{"compound": "La3TbO6", "space_group": "R-3", "method": "G0W0@r²SCAN, before the exciton", "remark": "4f levels left out", "theoretical G0W0 band gap without excitonic effects [eV]": 6.05}
{"compound": "SrNd₂Si₂Se₈", "space_group": "Cc", "system": "no spin", "method": "r²SCAN+rVV10", "atomic volume [Å³ per atom]": 27.0}
{"compound": "NbSe5", "space_group": "P-1", "method": "vdW-DF3-opt2", "atomic volume [Å³ per atom]": 24.4}
{"compound": "Ti₂V₄O₉", "space_group": "P3̄c1", "method": "Boltzmann equation in r²SCAN+U", "remark": "without scattering by spins", "κ_lat anisotropy ratio (max/min) at 300 K from BTE calculations using r2SCAN with a Hubbard U correction": 1.09, "lattice thermal conductivity along the least conductive direction at 300 K (BTE, r2SCAN+U) [W m-1 K-1]": 14.14, "r2SCAN+U BTE lattice thermal conductivity κ_lat at 300 K, averaged over x, y and z [W m-1 K-1]": 15.04}
{"compound": "Zr₃Tc₂Zn", "space_group": "P4/mmm", "method": "phonons alone in r²SCAN, at 300 K", "r2SCAN electron mean free path at 300 K [nm]": 5.7}
{"compound": "SrSc₂O₄", "space_group": "Cmcm", "method": "Boltzmann equation in r²SCAN", "off-diagonal fraction κOD/κL at 300 K (BTE, r2SCAN) [%]": 4.93, "κph anisotropy ratio (max/min, 300 K, r2SCAN-BTE)": 1.63, "smallest principal value of the lattice thermal conductivity tensor at 300 K from the Boltzmann transport equation with r²SCAN [W m-1 K-1]": 6.90, "mean phonon Γ/ω at 300 K (r2SCAN BTE) [%]": 1.94, "isotropic average of the lattice thermal conductivity at 300 K at the r2SCAN level [W m-1 K-1]": 8.69}
{"compound": "L10 MnPd", "space_group": "P4/mmm", "method": "r²SCAN, Reuss's bound at 300 K", "Reuss bulk modulus KR at 300 K (r2SCAN) [GPa]": 133.1}
{"compound": "CdGa4As4S", "space_group": "R3m", "system": "temperature: 300", "method": "DFT-r2SCAN", "κL along c at 300 K (r2SCAN-BTE) [W m-1 K-1]": 9.42}
{"compound": "BaCu₂O₂", "space_group": "I4₁/amd", "method": "DFT-HSE06", "theoretical energy band gap [eV]": 2.59}
{"compound": "BaCaV₂O₇", "space_group": "Pnma", "method": "r²SCAN+U", "κph,a (300 K, r2SCAN+U BTE) [W m-1 K-1]": 0.71, "b-axis lattice thermal conductivity κl at T = 300 K from Boltzmann transport theory at the r²SCAN+U level [W m-1 K-1]": 1.04, "κph ∥ c (300 K, BTE, r2SCAN with Hubbard U) [W m-1 K-1]": 0.83, "lattice thermal conductivity along the most conductive direction at 300 K (BTE, r2SCAN+U) [W m-1 K-1]": 1.04, "thermal-conductivity-weighted median phonon mean free path Λ50 at 300 K (Boltzmann transport, r2SCAN with Hubbard U) [nm]": 1.4, "average lattice thermal conductivity of the isotopically pure crystal at 300 K (BTE, r2SCAN+U) [W m-1 K-1]": 0.87}
{"compound": "Ag₄GeTe₄", "space_group": "Cmcm", "method": "DFT-HSE06", "remark": "without spin-orbit coupling", "theoretical energy band gap [eV]": 0.00}
{"compound": "Cr3(PO4)2", "space_group": "P21/c", "system": "temperature: 300", "method": "Boltzmann equation in PET-OMat, on a structure that the potential relaxed and DFT didn't", "phonon ⟨Γ/ω⟩ at 300 K (MLIP, BTE) [%]": 1.76, "wave-like tunneling fraction of κL at 300 K from the Boltzmann transport equation with a machine learning potential [%]": 8.14, "fractional four-phonon scattering rate Γ4/Γ_tot of heat-carrying phonons at 300 K from the Boltzmann transport equation (BTE) using an ML interatomic potential [%]": 8.7, "MFP below which phonons contribute 50% of κ_lat at 300 K (ML potential, BTE) [nm]": 24.4}
{"compound": "CrTaO₄", "space_group": "I4₁md", "system": "(100) face", "method": "DFT-r2SCAN", "surface energy per unit area [J m⁻²]": 1.15}
{"compound": "Cd₃ZnSe₄", "space_group": "P4̄3m", "method": "AMSET without the carriers' screening of phonons (r²SCAN's bands fitted to HSE06's, with spin-orbit coupling)", "p-type carrier mobility at 900 K computed with AMSET [cm² V⁻¹ s⁻¹]": 7, "p-type PF_max (AMSET, 900 K) [μW/(cm K²)]": 14.2, "AMSET-predicted Seebeck coefficient α at nh = 10¹⁹ cm⁻³ and T = 900 K [μV K⁻¹]": 489, "maximum p-type thermoelectric figure of merit at 900 K (assumed κL)": 0.70, "hole drift mobility along the second-best axis at T = 900 K from AMSET [cm² V⁻¹ s⁻¹]": 7, "hole POP scattering rate at 900 K (undoped crystal) [per ps]": 279.8}
{"compound": "LiSrSbS₃", "space_group": "P2₁/c", "system": "temperature: 300", "method": "DFT-HSE06", "largest principal value of the lattice thermal conductivity tensor at 300 K (HSE06, phonon BTE) [W m-1 K-1]": 1.41, "HSE06-BTE average κ_lat at 300 K with no isotope scattering [W m-1 K-1]": 1.22, "four-phonon scattering fraction for heat-carrying phonons at 300 K (BTE, HSE06) [%]": 6.8, "phonon mean free path at 50% cumulative lattice thermal conductivity at 300 K (BTE, HSE06) [nm]": 15.3, "a-axis lattice thermal conductivity at 300 K (BTE, HSE06) [W m-1 K-1]": 1.41, "lattice thermal conductivity along the b axis at 300 K from the Boltzmann transport equation with HSE06 [W m-1 K-1]": 1.16}
{"compound": "Cd₂SeS", "space_group": "R3m", "method": "DFT-r2SCAN", "atomic volume [Å³ per atom]": 27.1}
{"compound": "La2W2O9", "space_group": "P-1", "method": "DFT-HSE06", "a-axis lattice thermal conductivity at 300 K (BTE, HSE06) [W m-1 K-1]": 2.16, "lattice thermal conductivity along the b axis at 300 K from the Boltzmann transport equation with HSE06 [W m-1 K-1]": 1.74, "lattice thermal conductivity along the c axis at 300 K (BTE, HSE06) [W m-1 K-1]": 1.88, "phonon mean free path at 50% cumulative lattice thermal conductivity at 300 K (BTE, HSE06) [nm]": 13.3, "HSE06-BTE average κ_lat at 300 K with no isotope scattering [W m-1 K-1]": 1.96, "four-phonon scattering fraction for heat-carrying phonons at 300 K (BTE, HSE06) [%]": 6.0}
{"compound": "HfTaC₂", "space_group": "R3̄m", "method": "DFT-r2SCAN", "ρ [g cm⁻³]": 13.58, "E_hull (compound itself excluded from the hull) [meV/atom]": -15, "atomization energy per atom [eV/atom]": 8.32, "density of states at the Fermi energy [per eV per atom]": 0.27, "expt.": "Ta0.5Hf0.5C (alloy, rock salt, Fm-3m): density = 13.6 g/cm³ (X-ray diffraction)"}
{"compound": "Bi₂GeO₅", "space_group": "Cmc2₁", "method": "r²SCAN+rVV10", "atomic volume [Å³ per atom]": 14.3, "expt.": "volume = 14.46 Å³/atom (diffraction)"}
{"compound": "VW₂Mo₂", "space_group": "C2/m", "system": "(201̄) face", "method": "DFT-r2SCAN", "surface energy per unit area [J m⁻²]": 3.55}
{"compound": "Ba₄Ag₄Si₂Te₉", "space_group": "Pbam", "method": "r²SCAN+rVV10", "theoretical Kane parameter Ep for the transition across the lowest direct bandgap [eV]": 0.04}
{"compound": "GaAlBr₄", "space_group": "Pnna", "method": "a calculation of effective masses (r²SCAN on HSE06's structure, without spin-orbit coupling)", "conduction-band density of states effective mass [m0]": 2.83, "hole density-of-states effective mass [m0]": 10.28, "average effective mass of holes [m0]": 9.49, "minimum energy separation to the next conduction band for states near the CBM [eV]": 0.00, "minimum directional electron effective mass [m0]": 1.03, "maximum directional electron effective mass [m0]": 2.50}
{"compound": "BeAl₂SiN₄", "space_group": "Pc", "method": "DFT-r2SCAN", "elastic shear modulus [GPa]": 152, "Young's modulus of elasticity [GPa]": 370}
{"compound": "half-Heusler TiPtSn", "space_group": "F4̄3m", "method": "DFT-HSE06", "theoretical energy band gap [eV]": 1.33}